DFT results

PbBi2Se4 in R-3m by r²SCAN+rVV10 → ε<sub>s</sub> 69.1
neodymium tantalum oxide NdTaO<sub>4</sub> in P2<sub>1</sub>/c by r2SCAN meta-GGA → ε<sub>s</sub> 39.2 [observed: NdTaO4 (M-type fergusonite, I2/a, C2/c): static permittivity = 18.7 (ceramic, 300 K, infrared reflectivity fit)]
sodium gold sulfide NaAuS<sub>2</sub> in C2/m by r²SCAN+rVV10 → ε<sub>s</sub> 9.6
Tl2SiSe3 in P-1 by r²SCAN+rVV10 → ε<sub>s</sub> 19.4
lutetium protactinium oxide LuPaO<sub>4</sub> in I4<sub>1</sub>/amd by r2SCAN meta-GGA → ε<sub>s</sub> 22.5
InTeBr in P2<sub>1</sub>/c by r²SCAN+rVV10 → ε<sub>s</sub> 10.3
SbBr<sub>3</sub> in R-3 by r²SCAN+rVV10 → ε<sub>s</sub> 9.8 [observed: SbBr3 (phase not stated): static permittivity = 5.1 (at 375 MHz)]
BaBeAlI7 in P1 by r²SCAN+rVV10 → ε<sub>s</sub> 5.7